DFT results

Ti2WAl5 in P4/mmm / EAM (force field) / elastic constant C44: 31.22 GPa / Poisson's ratio (Hill average): 0.370
α-aluminum / DFT (PBEsol) / density of states within about 0.2 eV of the Fermi level: 0.408 states/eV per atom / Drude plasma energy (mean over directions): 12.48 eV / resistivity times mean free path, ρλ (mean over directions): 4.973 10⁻¹⁶ Ω m² [measured: plasma energy = 15.2 eV (from fit of measured dielectric function to free-electron model, optical), product of resistivity and mean free path = 7.6 10⁻¹⁶ Ω m² (single crystal, by Fuchs' model, residual resistivity against thickness)]
Ti₂AlC MAX phase, at 15 GPa / DFT (PBEsol) / lattice constant a: 2.955 Å / lattice constant c: 13.22 Å / density: 4.476 g/cm³ / mean distance to the nearest neighbour: 2.227 Å / shortest distance from Ti to its first shell of neighbours: 2.050 Å / longest distance from Ti to its first shell of neighbours: 2.050 Å [measured: Ti2AlC (P63/mmc) at ambient pressure: a = 3.06, c = 13.647 Å (powder XRD), density = 4.11 g/cm³ (theoretical density from lattice parameters)]
antifluorite rubidium selenide in Fm3̄m / r2SCAN meta-GGA (remark: doubtful) / hole mass (harmonic mean over directions): 2.671 m_e
cubic rhenium trioxide, uniaxial [110] strain of -2.25% / DFT (PBE) / calculated band gap: 0.00 eV [measured: unstrained ReO3 (Pm-3m): band gap = 0 eV (metallic, no gap)]
rock-salt niobium carbide, under biaxial strain of -0.8% in the (111) plane / AM05 / resistivity times mean free path, ρλ (in the basal plane): 7.059 10⁻¹⁶ Ω m² / resistivity times mean free path, ρλ (along c): 7.231 10⁻¹⁶ Ω m² / energy relative to the unstrained cell: 2.725 meV/atom / mean in-plane stress, positive in tension: -4.871 GPa
hexagonal CaCu₅ in P6/mmm / LDA+SOC / density of states within about 0.2 eV of the Fermi level: 0.428 states/eV per atom
tetragonal LiTiO₂ in I4₁/amd, lattice parameters set to LiInO₂ values / DFT (PBE) / net magnetic moment: 0.25 μB per atom
hcp lutetium, at 1.5 GPa / DFT-LDA / density of states within about 0.2 eV of the Fermi level: 1.548 states/eV per atom / mean Fermi velocity: 3.481 10⁵ m/s
cubic Ca₄SeO₃ in Pm3̄m / DFT (PBEsol) / hole mass (harmonic mean over directions): 0.568 m_e / shear modulus (Hill average): 57.69 GPa / Young's modulus (Hill average): 140.1 GPa / highest zone-centre vibration of the computed cell: 412.5 cm⁻¹ / Poisson's ratio (Hill average): 0.214 / longitudinal speed of sound in a polycrystal: 6.751 km/s
NaCl-type cesium fluoride / GW (G0W0@PBE) / calculated band gap: 8.30 eV [measured: band gap = 9.8 eV (NaCl structure)]
tetragonal IrRhAl₂ in P4/mmm, 1/1 superlattice / RPBE / calculated band gap: 0.00 eV
tetragonal Na₂HgO₂ in I4/mmm, -4.5% biaxial (001) strain at constant perpendicular cell length / PBE+D3 (remark: doubtful) / mean electron effective mass: 0.53 electron masses
rock-salt MgSe in Fm-3m / PBEsol+D3 / hole mass (harmonic mean over directions): 0.348 m_e
zinc-blende ZnS, under uniaxial strain of +3% in the [001] direction, other dimensions fixed / DFT (PBEsol) / mean electron effective mass: 0.16 electron masses [measured: unstrained ZnS (zincblende, F-43m): electron mass = 0.34 m_e (average mass at zone centre)]
zinc-blende CdTe in F-43m, +1% biaxial strain in the (001) plane / DFT (PBEsol) / density: 5.765 g/cm³ / mean distance to the nearest neighbour: 2.821 Å / shortest distance from Te to its first shell of neighbours: 2.821 Å / longest distance from Te to its first shell of neighbours: 2.821 Å / strain normal to the (001) plane: -1.358 % [measured: unstrained CdTe (cubic, F-43m): density = 5.86 g/cm³]